Calculated properties

## Sb4As3Br3 in C2/m, sheet, 2 layers
PBE+D3(BJ) results
theoretical bandgap: 0.00 eV

## GeSiO4 in Cmmm, N at the O position (next to 2 Ge and 1 Si), site fraction 1/16
r²SCAN results
substitutional energy: 4.47 eV

## LiGaAsI in R3m
GGA-PBE results
remark: without LO-TO splitting
highest-frequency Γ mode without LO–TO splitting: 359 1/cm

## IrPtGe2 in Pmn21
SevenNet-0 (machine-learned potential) results
atomic volume: 16.3 Å^3/atom

## (100)-oriented PbSbS2Br surface in C2/m, slab thickness = 13.7 Å
GGA-PBEsol results
surface formation energy: 0.22 J/m^2

## Janus SnSSe in P3m1, sheet, 2 layers
r2SCAN+D3(BJ) results
remark: doubtful
conduction band minimum below the vacuum level: 5.54 eV

## rhombohedral ZnIn2S4 in R3m, neutral Zn-on-In antisite (4-fold site), 28-atom cell, from the pure elements
r2SCAN+D3(BJ) results
formation enthalpy: 0.09 eV

## Fe, (001) film, roughly 10 Å in thickness, outermost Fe sites occupied by Mn
GGA-PBEsol results
average DOS within approximately ±0.2 eV of the Fermi level: 1.059 states/eV per atom
spin polarization near the Fermi level: 42.76 %
maximum site-projected spin moment: 3.534 μ_B

## bct In
MACE-MPA-0 (machine-learned potential) results
remark: doubtful
atomic volume: 27.2 Å^3/atom
expt.: volume = 25.49 Å³/atom (diffraction)

## Ca4Zr4S11O in P1
GGA-PBEsol results
remark: doubtful: it includes the strain energy of another functional's geometry
energy relative to the composition-weighted average of CaZrO3 and CaZrS3 in their Pnma forms: 37.47 meV atom⁻¹

## (010)-oriented Ta2AsP surface in Imm2, slab thickness = 5.1 Å
GGA-PBE results
work function Φ: 4.51 eV

## WMo3S8 in Pmm2, Fe at the Mo position (site 3 of 3), site fraction 1/6
PBE+D3(BJ) results
total spin magnetic moment of the cell: 2.003 μ_B
maximum site-projected spin moment: 1.758 μ_B

## Al8P4Sb3As in R3m
GGA-PBEsol results
formation energy: -0.31 eV per atom

## Ge4Si in Imm2
PET-MAD-S 1.6 (machine-learned potential) results
formation energy: 0.00 eV per atom

## W2MoCrN4 in Cm, (010) surface, 7.1 Å film
GGA-PBEsol results
average DOS within approximately ±0.2 eV of the Fermi level: 0.575 states/eV per atom
spin polarization near the Fermi level: -6.35 %
maximum site-projected spin moment: 1.178 μ_B

## MgZn3O4 in Amm2, (010) surface, 11.9 Å film
GGA-PBE results
E_vac − E_VBM: 5.90 eV